DFT results

crystal	symmetry	case	lab value	functional	remark	result
In3Ga2As4P	R3m, no. 160	-	-	r2SCAN+rVV10	-	calculated band gap 0.2 eV
CrSnO2	P6_3/mmc, no. 194	-	-	PBEsol	without LO-TO splitting	top zone-centre optical mode 551 cm⁻¹
Hf2TiAlC4	Pmmm, no. 47	-	-	PET-OMAD-S (machine-learned potential)	-	Hill shear modulus 135.2 GPa; Young's modulus E in the Hill approximation 339.3 GPa; polycrystalline Poisson's ratio ν (Hill average) 0.255; isotropic aggregate V_P 6.804 km s⁻¹; shear sound speed (polycrystalline) 3.903 km s⁻¹; Debye temperature from elastic wave velocities 576.5 K
hexagonal Sb2Te	P-3m1, no. 164	(0001) biaxial strain, ε = +2%	-	r2SCAN+D3(BJ)	-	ε_zz (z normal to the (0001) plane) -2.513 %
Ge2BiSbTe5	Cm	-	-	r2SCAN0	-	cell volume per atom 33 Å^3/atom
PdNi2	Fmmm, no. 69	-	-	PBEsol+DMFT	-	largest persistent d-electron local moment in the paramagnet 0.488 μ_B; largest instantaneous d-shell magnetic moment 1.051 μ_B; quasiparticle mass enhancement 2.747
MgZnHfTiN4	P2/m, no. 10	(001) biaxial strain, ε = +1.2%	-	r2SCAN	-	cell volume per atom 11 Å^3/atom
AgAuAl2S4	I-4, no. 82	-	-	N12	doubtful: the cell and its end members may not have kept one structure	energy of mixing ΔE_mix (reference states: AgAlS2 and AuAlS2, both in space group I-42d) -0.922 meV atom⁻¹
tungstenite (WS2)	P6_3/mmc, no. 194	[0001], [1-100] shear strain component = +2.25%	-	PET-MAD-S 1.6+D3(BJ) (machine-learned potential)	-	strain-induced change in total energy 0.424 meV atom⁻¹; τ 0.294 GPa
Rb4Li2BiSb	Amm2	+3% uniaxial strain along [001], other dimensions held	-	HSE06	-	calculated smallest valence-to-conduction band gap at the same k-point 1.148 eV; strain-induced change in total energy 2.419 meV atom⁻¹; stress along the uniaxial loading direction (positive for tension) 0.615 GPa
CdIn2SiO6	R-3, no. 148	-	-	B1WC	-	calculated band gap 2.5 eV
RbScO2	P6_3/mmc, no. 194	3 GPa	RbScO2 (P63/mmc) at ambient pressure: volume = 14.63 Å³/atom (diffraction)	r2SCAN+D3(BJ)	-	cell volume per atom 14 Å^3/atom
TlGeSbBr6	P312, no. 149	-	-	WC	-	cell volume per atom 35 Å^3/atom
FePd2Cu	P4/mmm	+0.75% uniaxial strain along [001]	-	EAM (force field)	without LO-TO splitting	top zone-centre optical mode 244 cm⁻¹
BaSrO4	Cmmm, no. 65	(100) biaxial strain, ε = -1%	-	BEEF-vdW	-	cell volume per atom 16 Å^3/atom
CrB-type YGe	-	+1.6% biaxial strain in (001), no Poisson relaxation	-	rSCAN	-	mean density of states in a window of roughly ±0.2 eV centred on E_F 0.458 states/eV per atom; Fermi velocity averaged over the Fermi surface 4.961 10⁵ m/s; strain-induced change in total energy 7.328 meV atom⁻¹; avg. in-plane stress (+ = tension) 3.125 GPa